V2Cu3Ir3 (P-6m2)
functional: r2SCAN
enthalpy of formation: -0.2 eV/atom

B2PSb (P-4m2, #115), +2.25% [110]/[001] shear strain
functional: LDA
strain energy per atom: 2.984 meV atom⁻¹
shear stress: 3.001 GPa

L12 FePd3 (Pm-3m, #221), under 2.5 GPa
functional: WC
net spin moment: 1.1 μB/atom
observed: FePd3 (Cu3Au type, Pm-3m) at ambient pressure: saturation moment per atom 1.06 μB (300 K)

lithium nitrate (R32, #155)
functional: HSE06
calculated density: 2.233 g/cc
⟨d_NN⟩: 1.438 Å
lattice parameter a: 4.675 Å
lattice parameter c: 8.125 Å
average distance from the Li site to its 6 nearest neighbors: 2.201 Å
observed: LiNO3 (hexagonal, R-3c): density 2.38 g/cm³

Ta-Cr-Fe-Co compound Ta6Cr2FeCo3 (Immm, #71)
functional: SevenNet-l3i5 (machine-learned potential)
lowest ω_opt(Γ) (< 0 if imaginary): -69.40 cm⁻¹

AgGaSe2 (Pmn21)
functional: r2SCAN
N(E) within ~0.2 eV of E_F: 0.036 states/eV per atom
total-energy difference E − E_I-42d: 89.00 meV atom⁻¹

calcium dioxide (C2/c, #15), (001) plane strained biaxially by -1.5%
functional: PET-OMat-S (machine-learned potential)
atomic volume: 13 Å^3/atom

Ba2InO3Br (P4/nmm, #129), (001) plane strained biaxially by +2%
functional: PBEsol+D3(BJ)
strain energy per atom: 7.710 meV atom⁻¹
average in-plane stress (σ_xx + σ_yy)/2 (tensile > 0): 3.092 GPa

Zn-Rh-Pt compound ZnRh2Pt (I4/mmm, #139)
functional: HSE06
remark: doubtful: the average over energy may be far from the value at the Fermi level itself, and can even change the other way
N(E) within ~0.2 eV of E_F: 0.465 states/eV per atom

ordered CdTe0.25Se0.75 (Pm-3m, #221)
functional: PBEsol
atomic volume: 24 Å^3/atom

rock-salt hafnium(III) nitride (Fm-3m, #225), +3.6% [110]/[001] shear strain
functional: PBEsol
remark: without LO-TO splitting
highest-frequency Γ mode without LO–TO splitting: 505 cm⁻¹

germanium(IV) oxide (P-3m1, #164)
functional: HSE06+D3(BJ)
atomic volume: 11 Å^3/atom
observed: GeO2 (P42/mnm): volume 9.21 Å³/atom (diffraction)